{"compound": "rhombohedral Bi", "method": "PET-OMat-S (machine-learned potential)", "volume [Å³ per atom]": 36.7, "expt.": "volume 35.38 Å³/atom (diffraction)"}
{"compound": "(11-20) Al5Ni2 surface", "space_group": "R-3m", "system": "4.2 Å film", "method": "MACE-MPA-0 (machine-learned potential)", "surface energy [J/m²]": 1.27}
{"compound": "(100) GaSn surface", "space_group": "I-4m2", "system": "8.3 Å film", "method": "DFT (PBE)", "surface energy [J/m²]": 0.41}
{"compound": "Hg3AsSe4I", "space_group": "P63mc", "method": "HSE06@PBE", "calculated smallest direct gap [eV]": 2.029}
{"compound": "InSb3Se4Te2", "system": "2D sheet", "method": "hybrid DFT (HSE06)", "remark": "doubtful", "electron affinity [eV]": 4.66}
{"compound": "Hf3Mo2N6W", "space_group": "P3", "method": "MACE-MPA-0 (machine-learned potential)", "shear modulus (Hill average) [GPa]": 42.57, "Young's modulus (Hill average) [GPa]": 120.6, "highest zone-centre vibration of the computed cell [cm⁻¹]": 511.1, "energy of mixing from HfWN2 and HfMoN2 in the P-6 structure [meV/atom]": 2.853, "Poisson's ratio (Hill average)": 0.416}
{"compound": "ordered MgS0.5Se0.5", "space_group": "P-4m2", "system": "neutral interstitial S (S_{i}), 32-atom cell, from the pure elements", "method": "DFT (LDA)", "remark": "doubtful: it includes the strain energy of another functional's geometry", "formation energy [eV]": 0.64}
{"compound": "AlAsGaN", "space_group": "P3m1", "method": "DFT (PBEsol)", "density of states within about 0.2 eV of the Fermi level [states/eV per atom]": 0.146}
{"compound": "AsGa2InP2", "space_group": "Cm", "system": "neutral vacancy on the As sublattice (VAs), 36-atom cell", "method": "DFT (LDA)", "remark": "doubtful", "calculated widest gap near the Fermi level [eV]": 0.618}
{"compound": "PbSSnTe", "space_group": "R3m", "system": "As on the Te site (AsTe), 1 in 7", "method": "SevenNet-l3i5 (machine-learned potential)", "substitution energy [eV]": 0.54}
{"compound": "Te2W", "system": "2D sheet", "method": "DFT (PBE)", "ionization potential [eV]": 4.68}
{"compound": "Mg3S2Te", "space_group": "P3m1", "system": "Al on the Mg site (AlMg) (next to 1 S and 3 Te), 1 in 12", "method": "DFT (LDA)", "remark": "doubtful", "net spin moment of the cell [μB]": 0.000, "largest spin moment on one atom [μB]": 0.000}
{"compound": "HgNa4P2", "space_group": "R-3m", "system": "Ge on the P site (GeP), 1 in 8", "method": "PBE0", "calculated widest gap near the Fermi level [eV]": 0.772, "calculated gap between filled and empty levels [eV]": 0.000, "net spin moment of the cell [μB]": 1, "largest spin moment on one atom [μB]": 0.211}
{"compound": "C2SiW", "space_group": "P63mc", "system": "neutral vacancy on the W sublattice (VW), 32-atom cell, from the pure elements", "method": "SevenNet-l3i5 (machine-learned potential)", "formation energy [eV]": 2.60}
{"compound": "Sc3CuS3TeSe", "space_group": "P-6", "method": "MACE-MPA-0 (machine-learned potential)", "volume [Å³ per atom]": 31.3}
{"compound": "rammelsbergite (NiAs2)", "space_group": "Pnnm", "system": "(010) surface, 5.8 Å film", "method": "DFT (LDA)", "work function [eV]": 4.87}
{"compound": "ordered Mg0.5Zn0.5O", "space_group": "P-4m2", "system": "Ag on the Mg site (AgMg), 1 in 8", "method": "PBEsol+D3(BJ)", "net spin moment of the cell [μB]": 1, "largest spin moment on one atom [μB]": 0.319}
{"compound": "(10-10) AgAu surface", "space_group": "R-3m", "system": "4.2 Å film", "method": "DFT (PBEsol)", "work function [eV]": 4.80}
{"compound": "Cs2CuNbSe4", "space_group": "Fddd", "method": "MACE-MPA-0 (machine-learned potential)", "formation energy [eV per atom]": -1.02}
{"compound": "Na2PdC2", "space_group": "P-3m1", "system": "(11-20) surface, 6.7 Å film", "method": "DFT (r2SCAN)", "electron affinity [eV]": 3.27}
{"compound": "H2CoO2", "space_group": "P-3m1", "system": "sheet, 1 layer", "method": "r2SCAN+rVV10", "remark": "doubtful: the average over energy may be far from the value at the Fermi level itself, and can even change the other way", "density of states within about 0.2 eV of the Fermi level [states/eV per atom]": 0.960}
{"compound": "CoI2", "space_group": "P-3m1", "system": "2D sheet, 1 layer", "method": "rev-vdW-DF2", "density of states within about 0.2 eV of the Fermi level [states/eV per atom]": 0.874, "spin polarisation near the Fermi level [%]": 99.10, "largest spin moment on one atom [μB]": 0.893}
{"compound": "HTaV", "space_group": "Fdd2", "method": "DFT (PBE)", "lattice constant a [Å]": 6.586, "lattice constant b [Å]": 9.089, "lattice constant c [Å]": 9.150, "density [g/cm³]": 11.30, "mean distance to the nearest neighbour [Å]": 1.839, "shortest distance between two atoms [Å]": 1.805}
{"compound": "SeTeW", "system": "neutral Se antisite on the Te site (SeTe) in a sheet, under +1.2% of biaxial strain in its plane, 36-atom cell, from the pure elements", "method": "r2SCAN+rVV10", "remark": "doubtful: it includes the strain energy of another functional's geometry", "formation energy [eV]": -0.92}